Calculated properties

baddeleyite-type TiO2 [P21/c] by PET-OMat-S (machine-learned potential) → volume per atom 10 Å³/atom; vs expt.: volume 8.68 Å³/atom (diffraction)
tetragonal EuNi₂Ge₂ [I4/mmm], uniaxially strained by -0.5% along [110] by GGA-PBE → volume per atom 17 Å³/atom
trigonal In₂SeS [P3m1] by r2SCAN+D3(BJ) → volume per atom 28 Å³/atom
monoclinic SnSi₆C₃ [Cm], at 9 GPa by PET-MAD-S 1.6 (machine-learned potential) → volume per atom 13 Å³/atom
zinc-blende SiGe [F-43m], +1.5% biaxial strain in the (001) plane by SevenNet-0 (machine-learned potential) → volume per atom 22 Å³/atom
GaBO2Te [Cc] by GGA-PBEsol → volume per atom 15 Å³/atom
monoclinic YV₄Mn₃O₁₂ [C2/m] by PBE+U → volume per atom 11 Å³/atom
trigonal CdZnS₂ [P3m1] by GGA-PBE → volume per atom 23 Å³/atom
yellow TlI by r²SCAN → volume per atom 40 Å³/atom; vs expt.: volume 38.86 Å³/atom (diffraction)
cubic Sr₂CuSbO₆ [Fm3̄m], uniaxially strained by +1% along [001] by MACE-MPA-0 (machine-learned potential) → volume per atom 13 Å³/atom
rhombohedral In₂AlGaO₆ [R3̄], at 15 GPa by PET-OMat-S (machine-learned potential) → volume per atom 10 Å³/atom
Nowotny–Juza LiZnN by PET-MAD-S 1.6 (machine-learned potential) → volume per atom 10 Å³/atom; vs expt.: volume 9.67 Å³/atom (diffraction)
Li4AlGa3O8 [P1], -2.4% biaxial strain in the (001) plane by r²SCAN → volume per atom 10 Å³/atom
rhombohedral CrVCN [R3m] by GGA-PBE → volume per atom 9 Å³/atom
rhombohedral ZnHgSeTe [R3m] by PBE+D3(BJ) → volume per atom 29 Å³/atom
tetragonal AuZr₂ [I4/mmm] by GGA-PBE → volume per atom 21 Å³/atom; vs expt.: volume 20.52 Å³/atom (diffraction)
trigonal TiCoAl [P3m1] by EAM (force field) (remark: doubtful: it relaxed to a cell whose proportions differ from the given one's by over 8%) → volume per atom 15 Å³/atom
CaNiMn3O8 [R-3m] by PBE+U → volume per atom 13 Å³/atom
tetragonal PtSi₄ [P4/nbm], uniaxially strained by -4.5% along [100] by MACE-MPA-0 (machine-learned potential) → volume per atom 15 Å³/atom
orthorhombic Zn₂Hg₂SeTe₃ [Pmm2] by SevenNet-0 (machine-learned potential) → volume per atom 32 Å³/atom
orthorhombic Ba₂ZnSb₂ [Ibam], biaxial ε∥ = +1%, (001) plane by GGA-PBEsol → volume per atom 35 Å³/atom; vs expt.: unstrained Ba2ZnSb2 (Ibam): volume 35.37 Å³/atom (200 K, diffraction)
orthorhombic PtPdSi₂ [Pmc2₁] by LDA → volume per atom 15 Å³/atom
cubic Fe₃GaB [Pm3̄m] by GGA-PBEsol → volume per atom 11 Å³/atom
rhombohedral In₂Ga₂AlAs₅ [R3m], uniaxially strained by -1% along [11̄00] by GGA-PBE → volume per atom 26 Å³/atom
monoclinic Pt₃Hg₃Sn₂ [Pm] by GGA-PBEsol → volume per atom 20 Å³/atom
CdI2-type MgBr₂ [P3̄m1] by PBE+D3(BJ) → volume per atom 26 Å³/atom
BiO2 [I41/amd] by r²SCAN → volume per atom 18 Å³/atom; vs expt.: BiO2 (P21/m): volume 23.80 Å³/atom (298 K, diffraction)
tetragonal CaHfCd₂Sn₄ [P4/mmm] by GGA-PBEsol → volume per atom 23 Å³/atom
monoclinic Ga₃Al₃As₅Sb [Cm], biaxial ε∥ = +2%, (001) plane by PBE+D3(BJ) → volume per atom 25 Å³/atom
Ga4AsSb3 [Amm2], -0.5% uniaxial strain along [010] by GGA-PBE → volume per atom 28 Å³/atom
MgCdTe2 [P3m1], -1.5% uniaxial strain along [11-20] by LDA → volume per atom 33 Å³/atom
hexagonal Nb₃AlC₂ [P6₃/mmc] by CHGNet 0.3.0 (machine-learned potential) → volume per atom 14 Å³/atom